Pu2Tl3SbSe6 (C2/m) by r²SCAN+rVV10 => largest spin moment within a sphere 4.83 μB
NiCoP2 (Pmc2_1) by r2SCAN => largest spin moment within a sphere 0.34 μB
CrAlCu2O4 (P-3m1) by r²SCAN+U => largest spin moment within a sphere 2.40 μB
K5Co2O6 (C2/c) by r²SCAN+U => largest spin moment within a sphere 2.82 μB, best other order less best altermagnet -0.5 meV per magnetic atom
IrMn5 (Amm2) by r2SCAN => largest spin moment within a sphere 3.70 μB
MoCoTeO6 (P2_12_12) by r²SCAN+U+rVV10 => largest spin moment within a sphere 2.61 μB, mean spin splitting in the top 1 eV of filled states 0.028 eV, mean spin splitting in the bottom 1 eV of empty states 0.015 eV, best other order less best altermagnet 0.0 meV per magnetic atom; vs observed: ordered moment = 3.444 μB (single crystal, for Co, 5 K, single-crystal neutron diffraction)
AlGdBa2Te5 (P-1) by r²SCAN+rVV10 => largest spin moment within a sphere 7.02 μB
TiMnRuRh (F-43m) by r2SCAN => largest spin moment within a sphere 3.83 μB
WTlBr6 (C2/c) by r²SCAN+U+rVV10 => largest spin moment within a sphere 0.76 μB, best other order less best altermagnet -2.8 meV per magnetic atom
AuVSc2N (P4/mmm) by r2SCAN => largest spin moment within a sphere 1.43 μB
Pt14VNb (P4/mmm) by r2SCAN => largest spin moment within a sphere 1.36 μB
C14H8Mn2N2O10 (P21/c) by r²SCAN+rVV10 => largest spin moment within a sphere 4.16 μB, best other order less best altermagnet -3.1 meV per magnetic atom
CaMnNiGe2 (I-4m2) by r2SCAN => largest spin moment within a sphere 3.44 μB
PuU2O6 (Immm) by r²SCAN+U => largest spin moment within a sphere 3.74 μB
Ra2Cu2CmNbO8 (P4/mmm) by r²SCAN+U => largest spin moment within a sphere 6.51 μB
ZnRhFeTa (F-43m) by r2SCAN => largest spin moment within a sphere 2.01 μB
Ac3Tc2O10 (C2/m) by r2SCAN => largest spin moment within a sphere 0.21 μB
RbFeC2O6 (R-3) by r²SCAN+U => largest spin moment within a sphere 4.06 μB
Mn4Hf3Ge4 (Immm) by r2SCAN => largest spin moment within a sphere 3.14 μB, best other order less best altermagnet -26 meV per magnetic atom
Rb2LiAmCl6 (Fm-3m) by r²SCAN+rVV10 => largest spin moment within a sphere 5.70 μB
VY3Li4O8 (C2) by r²SCAN+U => largest spin moment within a sphere 1.56 μB
SrMo2(PO4)3 (P-1) by r²SCAN+U => largest spin moment within a sphere 1.77 μB, best other order less best altermagnet -26 meV per magnetic atom
FeLaCaO4 (I4mm) by r²SCAN+U => largest spin moment within a sphere 3.84 μB
CoGa2Br6Cl2 (C2/m) by r²SCAN+U+rVV10 => largest spin moment within a sphere 2.67 μB